Calculated properties

With vdW-DF3-opt1, we obtain for stishovite (SiO2) a volume of 7.9 Å³ per atom. Experimentally, SiO2 (P42/mnm) has a volume of 7.79 Å³/atom (diffraction).
Calculations on tetragonal HgNaPS4 (space group I-4) with r2SCAN yield an electron effective mass of 0.49 electron masses.
With AM05, we obtain for triclinic ordered LiCaBr0.5Cl2.5 (space group P1) a formation energy of -2.30 eV per atom.
With r2SCAN, we obtain for TaSb2N3 (space group P4/mmm) a density of states within about 0.2 eV of the Fermi level of 0.475 states/eV per atom.
Calculations on Ga2Al2As3Sb (space group C2) (-1% biaxial strain in the (001) plane) with GFN1-xTB (tight binding) (remark: without LO-TO splitting) yield a highest zone-center phonon of 348 cm⁻¹.
Calculations on tetragonal yttrium vanadium sulfide YVS4 (space group I41/a) with r2SCAN yield a volume of 21.8 Å³ per atom.
Calculations on rhombohedral niobium molybdenum tin germanide Nb3Mo3SnGe (space group R3) with r2SCAN yield a formation energy of -0.23 eV per atom.
With LAK, we obtain for orthorhombic vanadium chromium boride VCr3B2 (space group Fmm2) (remark: doubtful: it includes the strain energy of another functional's geometry) a formation energy of -0.12 eV per atom.
With r2SCAN, we obtain for Cu2SnGeP4 (space group I-4) a formation energy of -0.07 eV per atom.
Calculations on monoclinic ordered Sn0.25Ge0.75S (space group Pm) (under biaxial strain of -2.4% in the (001) plane) with r²SCAN+rVV10 yield a lattice constant a of 4.325 Å, a lattice constant b of 3.605 Å, a lattice constant c of 10.84 Å, a density of 4.565 g/cm³, a mean distance to the nearest neighbour of 2.441 Å and a shortest distance from Sn to its first shell of neighbours of 2.592 Å.
Calculations on rhombohedral intermetallic Sc2MoAl3 (space group R-3m) with HSE06 yield an elastic constant C33 of 243.2 GPa, an elastic constant C44 of 82.37 GPa, a Poisson's ratio (Hill average) of 0.227, a longitudinal speed of sound in a polycrystal of 7.290 km/s, a transverse speed of sound in a polycrystal of 4.331 km/s and an elastic Debye temperature of 544.8 K.
With PET-MAD-S 1.6 (machine-learned potential), we obtain for AgTaNbMo3 (space group Cmm2) a bulk modulus of 159 GPa.
Calculations on triclinic Li2NaH3I2ClBr3 (space group P1) with HSE06 yield a calculated band gap of 5.16 eV.
With PBEsol, we obtain for orthorhombic rubidium barium tantalum oxide RbBa2TaO5 (space group Immm) (under biaxial strain of -1.6% in the (010) plane) (remark: without LO-TO splitting) a highest zone-center phonon of 681 cm⁻¹.
With LDA, we obtain for Ag2GeSiSe4 (space group Fmm2) a hole mass (harmonic mean over directions) of 0.511 m_e.
Calculations on monoclinic tungsten vanadium nitride WVN (space group C2/m) with SevenNet-0 (machine-learned potential) yield a shear modulus (Hill average) of 82.04 GPa, a Young's modulus (Hill average) of 229.6 GPa, a Poisson's ratio (Hill average) of 0.399, a longitudinal speed of sound in a polycrystal of 6.385 km/s, a transverse speed of sound in a polycrystal of 2.613 km/s and an elastic Debye temperature of 390.6 K.
With PET-MAD-S 1.6 (machine-learned potential), we obtain for tetragonal sodium barium phosphide Na2BaP2 (space group I4/mmm) a formation energy of -0.83 eV per atom.
With PBEsol, we obtain for orthorhombic intermetallic Ti5Pd (space group Cmmm) a lowest optical phonon at the zone centre (negative if imaginary) of 73.28 cm⁻¹.
Calculations on cubic Zr3SiC (space group Pm-3m) with SevenNet-l3i5 (machine-learned potential) yield a shear modulus (Hill average) of 52.53 GPa, a Young's modulus (Hill average) of 140.2 GPa, an elastic constant C11 of 294.1 GPa, an elastic constant C12 of 64.56 GPa, an elastic constant C44 of 29.21 GPa and a Poisson's ratio (Hill average) of 0.334.
With HSE06, we obtain for ZrRhPdAu (space group Pmmm) (-0.8% uniaxial strain along [010]) a calculated band gap of 0.00 eV.
Calculations on monoclinic aluminum bismuth selenide AlBiSe2 (space group C2/c) with SCAN+rVV10 yield a density of states within about 0.4 eV of the Fermi level of 0.122 states/eV per atom.
With PBEsol, we obtain for tetragonal intermetallic Ti5Rh (space group P4/mmm) a bulk modulus of 137 GPa.
Calculations on orthorhombic tantalum niobium titanium nitride TaNbTiN3 (space group Amm2) with HSEsol yield a density of states within about 0.2 eV of the Fermi level of 0.359 states/eV per atom.
With HSE06, we obtain for orthorhombic Ge7C (space group Amm2) (under biaxial strain of -0.8% in the (001) plane) a volume of 19.8 Å³ per atom.
With HSE06, we obtain for tetragonal ordered Hg0.5Mg0.5Se0.75Te0.25 (space group P-4m2) (remark: without LO-TO splitting) a highest zone-center phonon of 294 cm⁻¹.
Calculations on trigonal ordered Cd0.5Zn0.5S0.875Se0.125 (space group P3m1) with optB88-vdW yield a formation energy of -0.83 eV per atom.
With HSE06, we obtain for tetragonal tantalum tungsten nitride TaWN (space group P4/nmm) a lowest optical phonon at the zone centre (negative if imaginary) of 116.1 cm⁻¹.
Calculations on monoclinic SnPbBa2Se3S (space group Pm) with HSE06 yield a volume of 32.3 Å³ per atom.
Calculations on Hg2ZnSeTe2 (space group Imm2) with Stillinger-Weber (force field) (remark: without LO-TO splitting) yield a highest zone-center phonon of 292 cm⁻¹.
With LAK, we obtain for tetragonal intermetallic Ti2HfBi (space group P4/mmm) a volume of 20.9 Å³ per atom.
With PET-OMat-S (machine-learned potential), we obtain for cubic intermetallic ZrAuAl (space group F-43m) (+2% (001) biaxial strain, out-of-plane dimension fixed) an energy relative to the unstrained cell of 12.81 meV/atom and a mean in-plane stress, positive in tension of 4.678 GPa.
With AM05+SOC, we obtain for hexagonal intermetallic PtNi5 (space group P-6m2) (keeping the CoNi5 lattice) a magnetic moment of 0.57 μB per atom.